Q: What does DFT (PBE) give for rhombohedral bismuth(III) telluride?
A: The cell length a is 4.444 Å and the c lattice constant is 32.369 Å.
Experimentally, Bi2Te3 (R-3m) has a = 4.386, c = 30.495 Å (rhombohedral tetradymite, hexagonal setting, diffraction).

Q: What does BEEF-vdW give for potassium triborate (KB3O5) (P2_1/c, No. 14)?
A: The cell length a is 9.497 Å, the lattice constant b is 6.734 Å, the c lattice constant is 21.344 Å and the β is 94.35 deg.

Task: estimate the PBE0 result for TaCl4 (C2/m).
Answer: cell length a 13.517 Å, lattice constant b 6.782 Å, c lattice constant 8.804 Å and β 130.47 deg
In the lab, TaCl4 (C2/m) shows a = 11.898, b = 6.775, c = 8.145 Å (diffraction cell quoted from ICSD 402406, on the paper's own axes).

Task: estimate the HSE06+D3 result for bytízite (Cu3SbSe3).
Answer: cell length a 7.897 Å, lattice constant b 10.473 Å and c lattice constant 6.632 Å
When it is measured, a = 7.987, b = 10.614, c = 6.837 Å (diffraction, on the paper's own axes).

Task: estimate the vdW-DF3-opt2 result for alabandite (manganese(II) sulfide).
Answer: cell length a 5.085 Å
In the lab, it shows a = 5.22 Å.

Q: What does rVV10 give for SZO (SrZrO3) (Pnma, No. 62)?
A: The cell length a is 5.893 Å, the lattice constant b is 8.279 Å and the c lattice constant is 5.839 Å.
Measurements on SrZrO3 (Pnma) find a = 5.804, b = 8.213, c = 5.808 Å (powder X-ray diffraction, on the paper's own axes).

Task: estimate the PBE+D3 result for BaSn2S5 (Pccn, No. 56).
Answer: cell length a 6.680 Å, lattice constant b 10.674 Å and c lattice constant 11.221 Å
Experiment gives it a = 6.674, b = 10.607, c = 11.394 Å (293 K, diffraction, on the paper's own axes).

Task: estimate the vdW-DF2 result for A15 V3Sn.
Answer: cell length a 5.053 Å
In experiments on V3Sn (Pm-3n), a = 4.96 Å (X-ray diffraction).

Q: What does r²SCAN+D3 give for B11 TiAu?
A: The cell length a is 3.305 Å and the c lattice constant is 6.049 Å.
Measurements on it find a = 3.33 Å (TiCu type (B11), room-temperature phase).

Task: estimate the BEEF-vdW result for BiPS4 (Ibca).
Answer: cell length a 11.476 Å, lattice constant b 10.809 Å and c lattice constant 20.208 Å
As measured, it has a = 10.601, b = 11.112, c = 19.661 Å (diffraction, on the paper's own axes).

Task: estimate the BLYP result for Heusler Pd2MnSn.
Answer: cell length a 6.552 Å
As measured, it has a = 6.383 Å (polycrystal, X-ray diffraction).

Q: What does r²SCAN+D3 give for LLF (LiLuF4) (I4_1/a, No. 88)?
A: The cell length a is 5.089 Å and the c lattice constant is 10.488 Å.
In the lab, it shows a = 5.13, c = 10.55 Å.

Q: What does BEEF-vdW give for ottemannite tin sesquisulfide?
A: The cell length a is 9.321 Å, the lattice constant b is 3.820 Å and the c lattice constant is 14.661 Å.
Measurements on it find a = 8.878, b = 3.751, c = 14.02 Å (diffraction, on the paper's own axes).

Q: What does RPBE give for Zr2InC MAX phase?
A: The cell length a is 3.387 Å and the c lattice constant is 15.227 Å.
Experiment gives Zr2InC (P63/mmc) a = 3.34, c = 14.91 Å (MAX phase).

Task: estimate the vdW-DF3-opt2 result for phenakite-type lithium tetrafluoroberyllate.
Answer: cell length a 13.335 Å and c lattice constant 8.927 Å
In experiments on it, a = 13.19, c = 8.87 Å (H1_3 type).

Task: estimate the r²SCAN+D3 result for boron subphosphide (B6P) (R-3m, No. 166).
Answer: cell length a 5.962 Å and c lattice constant 11.784 Å
Experimentally, B6P (R-3m) has a = 5.984, c = 11.85 Å (rhombohedral, hexagonal axes).

Q: What does revPBE+D3 give for CsLaP4O12 (P2_1, No. 4)?
A: The cell length a is 7.286 Å, the lattice constant b is 9.351 Å, the c lattice constant is 8.903 Å and the β is 99.51 deg.

Task: estimate the HSE06+D3 result for magnesium silicide (Mg2Si) (Fm-3m, No. 225).
Answer: cell length a 6.232 Å
As measured, it has a = 6.34 Å (300 K).

Task: estimate the DFT (r2SCAN) result for lead sesquioxide (Pb2O3) (P2_1/c, No. 14).
Answer: cell length a 7.601 Å, lattice constant b 5.673 Å, c lattice constant 7.879 Å and β 113.02 deg

Task: estimate the vdW-DF3-opt2 result for monoclinic CuMnO2.
Answer: cell length a 5.554 Å, lattice constant b 2.863 Å, c lattice constant 5.909 Å and β 103.96 deg
Experiment gives it a = 5.592, b = 2.883, c = 5.892 Å (on the paper's own axes).

Q: What does r²SCAN+rVV10 give for TeCl4 (C2/c)?
A: The cell length a is 16.757 Å, the lattice constant b is 10.417 Å, the c lattice constant is 14.973 Å and the β is 116.80 deg.

Task: estimate the revPBE result for C14 zirconium dialuminide.
Answer: cell length a 5.323 Å and c lattice constant 8.805 Å
In experiments on ZrAl2 (P63/mmc), a = 5.284, c = 8.75 Å (295 K, powder X-ray diffraction).

Q: What does DFT (r2SCAN) give for δ-yttrium dihydride?
A: The cell length a is 5.201 Å.
Experiment gives it a = 5.201 Å (295 K, X-ray diffraction).

Task: estimate the BEEF-vdW result for delta-yttrium(III) sulfide.
Answer: cell length a 10.235 Å, lattice constant b 4.047 Å, c lattice constant 17.754 Å and β 98.57 deg

Q: What does revPBE give for lithium metasilicate (Li2SiO3) (Cmc2_1, No. 36)?
A: The cell length a is 9.550 Å, the lattice constant b is 5.507 Å and the c lattice constant is 4.781 Å.
Experimentally, Li2SiO3 (Cmc21) has a = 9.36, b = 5.395, c = 4.675 Å (diffraction, on the paper's own axes).

Task: estimate the RPBE result for BaNd2ZnO5 (I4/mcm, No. 140).
Answer: cell length a 6.887 Å and c lattice constant 11.797 Å
When it is measured, a = 6.76, c = 11.546 Å (tetragonal, x-ray powder Rietveld refinement).

Q: What does SCAN give for B1 lithium chloride?
A: The cell length a is 5.104 Å.
Measurements on LiCl (Fm-3m) find a = 5.13 Å (rock-salt (B1), 298 K).

Task: estimate the RPBE result for calcium metavanadate (CaV2O6) (C2/m, No. 12) (remark: it relaxed far from the starting structure).
Answer: cell length a 11.043 Å, lattice constant b 3.687 Å, c lattice constant 7.310 Å and β 100.03 deg
Measurements on it find a = 10.063, b = 3.674, c = 7.04 Å (powder, synchrotron X-ray diffraction, on the paper's own axes).

Task: estimate the DFT (r2SCAN) result for A15 triniobium aluminide (Pm-3n, No. 223).
Answer: cell length a 5.184 Å
When Nb3Al (Pm-3n) is measured, a = 5.186 Å (cubic).

Task: estimate the revPBE result for rock-salt lithium hydride.
Answer: cell length a 4.062 Å
Measurements on LiH (Fm-3m) find a = 4.083 Å (fcc).

Q: What does RPBE give for Cs3Nb2AsSe11 (Cc)?
A: The cell length a is 16.120 Å, the lattice constant b is 15.184 Å, the c lattice constant is 10.955 Å and the β is 95.41 deg.

Q: What does PBE0 give for YAu2 (I4/mmm, No. 139)?
A: The cell length a is 3.722 Å and the c lattice constant is 9.036 Å.
When YAu2 (I4/mmm) is measured, a = 3.691, c = 8.959 Å (MoSi2 type).